{"compound": "tetrataenite (FeNi)", "experiment": "volume = 11.49 Å³/atom (diffraction)", "method": "EAM (force field)", "cell volume per atom [Å^3/atom]": 11.3}
{"compound": "orthorhombic SSeSr", "space_group": "Cmmm", "system": "periodic 1/1 multilayer", "method": "DFT (r2SCAN)", "cell volume per atom [Å^3/atom]": 29.0}
{"compound": "Ag2InSn", "space_group": "P2/c", "system": "2 + 2 superlattice", "method": "PET-OMat-S (machine-learned potential)", "cell volume per atom [Å^3/atom]": 22.1}
{"compound": "orthorhombic ordered In0.5Al0.5N", "space_group": "Pmc21", "method": "PET-OMat-S (machine-learned potential)", "cell volume per atom [Å^3/atom]": 13.1}
{"compound": "L12 Fe3Pt", "experiment": "volume = 14.49 Å³/atom (diffraction)", "method": "DFT-PBEsol", "cell volume per atom [Å^3/atom]": 12.4}
{"compound": "hexagonal ordered Al0.5Ga0.5N", "space_group": "P-6m2", "system": "periodic 3/3 multilayer", "method": "PET-OMat-S (machine-learned potential)", "cell volume per atom [Å^3/atom]": 10.8}
{"compound": "tetragonal ordered Sc0.5Ga0.5N", "space_group": "P4/mmm", "method": "vdW-DF-cx", "cell volume per atom [Å^3/atom]": 10.7}
{"compound": "tetragonal CrN2Ti", "space_group": "P4/mmm", "system": "periodic 3/3 multilayer", "method": "DFT-PBEsol", "remark": "not the ground state", "cell volume per atom [Å^3/atom]": 8.9}
{"compound": "trigonal ordered W0.5Mo0.5Se0.5S0.5Te", "space_group": "P3m1", "system": "periodic 1/1 multilayer", "method": "rev-vdW-DF2", "cell volume per atom [Å^3/atom]": 22.0}
{"compound": "orthorhombic ordered Mo0.5W0.5GeSi", "space_group": "Amm2", "system": "periodic 1/1 multilayer", "method": "PET-OMat-S (machine-learned potential)", "cell volume per atom [Å^3/atom]": 14.5}
{"compound": "tetragonal CoPtSi2", "space_group": "P4mm", "method": "PET-OMat-S (machine-learned potential)", "cell volume per atom [Å^3/atom]": 13.1}
{"compound": "hexagonal GaNV2", "space_group": "P63/mmc", "method": "DFT-PBE", "cell volume per atom [Å^3/atom]": 11.8}
{"compound": "tetragonal Al2NbRu4Ti", "space_group": "P4/mmm", "system": "periodic 1/1 multilayer", "method": "DFT-PBE", "cell volume per atom [Å^3/atom]": 14.5}
{"compound": "SbAsS2I2", "space_group": "P21/m", "system": "4 + 4 superlattice", "method": "PET-OMat-S+D3(BJ) (machine-learned potential)", "cell volume per atom [Å^3/atom]": 27.8}
{"compound": "Fe2Co2PdPtNi2", "space_group": "Pmmm", "system": "1 + 1 superlattice", "method": "PET-OMat-S (machine-learned potential)", "cell volume per atom [Å^3/atom]": 12.3}
{"compound": "InAlAsP", "space_group": "Pmm2", "method": "SevenNet-0 (machine-learned potential)", "cell volume per atom [Å^3/atom]": 24.8}